In experiments on unstrained BeTe (zincblende, F-43m), the hole mobility is 20 cm²/(V s) (298 K).
Task: estimate the PBEsol on HSE06 bands + spin-orbit coupling result for zincblende beryllium telluride (-0.5% [111] uniaxial strain).
Answer: electron mobility (directional average, 300 K) 459.7 cm²/Vs, electron mobility parallel to the applied stress at 300 K 443.3 cm²/Vs, mean electron mobility transverse to the applied stress at 300 K 467.9 cm²/Vs, orientation-averaged mobility of holes at 300 K 694.8 cm²/Vs, longitudinal hole mobility μh (along the stress, T = 300 K) 995.1 cm²/Vs and average μh normal to the stress axis at 300 K 544.6 cm²/Vs

Experiment gives SrSi2 (P4332) a volume of 23.26 Å³/atom (diffraction).
Q: What does DFT-PBE give for SrSi2 (space group R-3m)?
A: The cell volume per atom is 25 Å³/atom.

Task: estimate the MS2 result for cubic In4P3Bi (space group No. 215).
Answer: enthalpy of formation -0.1 eV per atom

Task: estimate the DFT-PBEsol result for rhombohedral MgZnO2 (space group No. 166) ((0001) in-plane biaxial strain of +4.5%).
Answer: second-order elastic constant C33 249.1 GPa, second-order elastic constant C44 63.16 GPa, strain energy Es 37.62 meV/atom, average of the two in-plane principal stresses (tension taken as positive) 13.86 GPa, Poisson's ratio (Hill) 0.296 and isotropic aggregate VP 6.543 km s⁻¹

Task: estimate the DFT-PBEsol result for tetragonal NbWRhAl (space group No. 99).
Answer: bulk resistivity × MFP, basal plane 9.069 10⁻¹⁶ Ω m² and c-axis resistivity–mean free path product 17.43 10⁻¹⁶ Ω m²

As measured, RbF (Fm-3m) has a volume of 22.43 Å³/atom (diffraction).
Q: What does PBEsol+D3 give for B1 rubidium fluoride?
A: The cell volume per atom is 22 Å³/atom.

Task: estimate the HSE06@PBE result for Au2S (space group Pn-3m).
Answer: calculated minimum direct band gap 2.568 eV

Task: estimate the DFT-PBEsol result for GaAlN2 (space group R-3m) (+0.8% uniaxial strain along [0001]).
Answer: unit-cell edge length a 2.922 Å, c-axis length 14.44 Å, theoretical density 5.820 g/cc, mean nearest-neighbor separation 2.058 Å, minimum distance from N to its nearest neighbors 2.043 Å and d_max from N to its first coordination shell 2.102 Å

Q: What does DFT-r2SCAN give for D022 tantalum trialuminide?
A: The second-order elastic constant C33 is 301.9 GPa, the second-order elastic constant C44 is 117.2 GPa, the direction-averaged Drude plasma frequency is 1.903 eV, the ωp (basal plane) is 1.874 eV, the ħω_p,c is 1.961 eV and the ρ0λ averaged over transport directions is 56.27 10⁻¹⁶ Ω m².

In experiments on RbBr (Fm-3m), the highest zone-centre phonon is 88 cm⁻¹ (film, far-infrared transmission).
Task: estimate the DFT-PBEsol result for cubic RbBr (rubidium bromide) (space group No. 225) (in the KBr lattice) (remark: without LO-TO splitting).
Answer: maximum zone-center phonon frequency (no LO-TO splitting) 118 cm⁻¹

Experiment gives InSn (phase not stated) a band gap of 0 eV (a metal, no gap).
Q: What does DFT-PBEsol give for tetragonal InSn (space group No. 123)?
A: The calculated band-gap energy is 0.0 eV.

Q: What does DFT-PBEsol give for cubic Ba2AlTaO6 (barium aluminum tantalate) (space group No. 225)?
A: The theoretical density is 7.676 g/cc, the mean nearest-neighbor separation is 2.137 Å, the unit-cell edge length a is 7.941 Å and the average distance from the Al site to its 6 nearest neighbors is 1.965 Å.

Task: estimate the BLYP result for CdPbSnSe3 (space group P3m1).
Answer: enthalpy of formation -0.6 eV per atom

Experimentally, unstrained CoAl (cubic, Pm-3m) has a density of 6.04 g/cm³ (theoretical density).
Task: estimate the DFT-PBEsol result for B2 cobalt monoaluminide (+2.25% [110] uniaxial strain).
Answer: theoretical density 6.261 g/cc, mean nearest-neighbor separation 2.436 Å, minimum distance from Co to its nearest neighbors 2.436 Å, d_max from Co to its first coordination shell 2.475 Å and average transverse strain -0.450 %

Task: estimate the WC result for Zr3ScRu4 (space group Im-3m) (remark: doubtful: it includes the strain energy of another functional's geometry).
Answer: ΔH_mix relative to ZrRu (Pm-3m) and ScRu (Pm-3m) -49.75 meV/atom

Q: What does DFT-PBEsol give for tetragonal ZrTiC2 (space group No. 123)?
A: The density of states within about 0.4 eV of the Fermi energy is 0.169 states/eV per atom, the Hill-averaged shear modulus GH is 175.0 GPa, the Hill Young's modulus EH is 423.4 GPa, the highest Gamma-point phonon wavenumber of the calculated cell is 641.3 cm⁻¹, the ΔH_mix relative to ZrC (Fm-3m) and TiC (Fm-3m) is 99.35 meV/atom and the Poisson's ratio (Hill) is 0.209.

In experiments on unstrained SiC (phase not stated), the static permittivity is 9.72 (300 K).
Q: What does DFT-PBE give for 2H-carborundum ((0001) in-plane biaxial strain of +3%)?
A: The static relative permittivity is 11.

Task: estimate the DFT-PBEsol result for rhombohedral RuNbCN (space group No. 160) (remark: without LO-TO splitting).
Answer: maximum zone-center phonon frequency (no LO-TO splitting) 753 cm⁻¹

Task: estimate the PET-OMat-S (machine-learned potential) result for rhombohedral Ti3Ta3Al2 (space group No. 155).
Answer: cell volume per atom 17 Å³/atom

When ZnSe (F-43m) at ambient pressure is measured, the volume is 22.76 Å³/atom (diffraction).
Task: estimate the PET-OMat-S (machine-learned potential) result for sphalerite zinc(II) selenide (external pressure of 1 GPa).
Answer: cell volume per atom 23 Å³/atom

Measurements on Au3Cu (Pm-3m) find a volume of 15.58 Å³/atom (diffraction).
Task: estimate the DFT-PBEsol result for cubic Au3Cu (space group No. 221).
Answer: cell volume per atom 16 Å³/atom

Q: What does DFT-PBEsol give for hexagonal NiTe (nickel monotelluride) (space group No. 194) (in the PdTe lattice)?
A: The average Fermi velocity is 4.415 10⁵ m/s, the maximum site-projected spin moment is 0.000 Bohr magnetons, the direction-averaged Drude plasma frequency is 5.433 eV, the ħω_p,c is 6.206 eV, the ρ0λ averaged over transport directions is 8.906 10⁻¹⁶ Ω m² and the bulk resistivity × MFP, basal plane is 10.86 10⁻¹⁶ Ω m².

Task: estimate the SevenNet-0 (machine-learned potential) result for cubic Rb2SiF6 (rubidium fluosilicate) (space group No. 225).
Answer: cell volume per atom 18 Å³/atom

Q: What does MEAM (force field) give for wurtzite aluminium nitride (space group No. 186) (+3% [11-20] uniaxial strain)?
A: The strain energy Es is 3.193 meV/atom and the uniaxial stress σ (positive in tension) is 2.713 GPa.